Within r2SCAN with HSE06 band edges, Co on Mg's site in MgCoBO4 (space group Pnma) is found to have an unpaired electron number in the q = +1 state of 0.00 and an unpaired electron number in the q = 0 state of 3.
Within r²SCAN, perovskite SrIrO3 (010) (O termination above Ir) is found to have an E_vac − EF of 6.03 eV. When SrIrO3 (orthorhombic perovskite, Pnma) is measured, the work function is 5.3 eV (film, XPS secondary electron cut-off).
Cl vacancy in Ca(OH)Cl (space group P63mc) was studied in HSE06 (remark: further charges may be stable), where its (+/0) charge transition level above the VBM equals 5.30 eV, its (+/0) charge transition level below the CBM equals 1.59 eV, its (0/−) charge transition level above the VBM equals 6.18 eV and its (0/−) charge transition level below the CBM equals 0.71 eV.
Within r2SCAN with HSE06 band edges, Ba substituting for K in KNaNdTaO5 (space group P4/nmm, no. 129) (in the growth environment that most promotes this defect) (remark: further charges may be stable) is found to have a defect formation energy ΔHD,q (q = +1, EF = EV) of -3.31 eV.